{"compound": "BiGeSbTe4", "space_group": "I-4m2, tetragonal", "method": "PET-MAD-S 1.6 (machine-learned potential)", "mean atomic volume [Å3/atom]": 32.9}
{"compound": "ordered Al0.5Ga0.5Sb", "space_group": "P3m1, trigonal", "method": "DFT (PBEsol)", "min. optical phonon freq. at Γ (imag. as negative) [cm⁻¹]": 40.64}
{"compound": "GaAlAs2", "space_group": "Ima2", "method": "MACE-MPA-0 (machine-learned potential)", "E_form [eV per atom]": -0.42}
{"compound": "GaBNP", "space_group": "P-6m2", "system": "+0.5% biaxial strain in the (0001) plane", "method": "PBE+D3(BJ)", "mean atomic volume [Å3/atom]": 15.6}
{"compound": "NaBi2NbO6", "space_group": "P4mm, tetragonal", "method": "GW (G₀W₀@PBE)", "theoretical minimum direct band gap [eV]": 2.739}
{"compound": "Be3MnCoZn3", "space_group": "P-4m2, tetragonal", "method": "MACE-MPA-0 (machine-learned potential)", "bulk modulus B0 [GPa]": 137}
{"compound": "monoclinic HfO2", "space_group": "P21/c, monoclinic", "system": "+1.2% biaxial strain in the (001) plane", "method": "PET-MAD-S 1.6 (machine-learned potential)", "mean atomic volume [Å3/atom]": 11.7, "experiment": "unstrained HfO2 (P21/c): volume 11.53 Å³/atom (diffraction)"}
{"compound": "cinnabar-type HgSe", "space_group": "P3221, trigonal", "system": "-0.5% biaxial strain in the (0001) plane", "method": "SevenNet-l3i5+D3(BJ) (machine-learned potential)", "E(ε) − E(0) [meV per atom]": 0.137, "average in-plane stress (tensile positive) [GPa]": -0.169}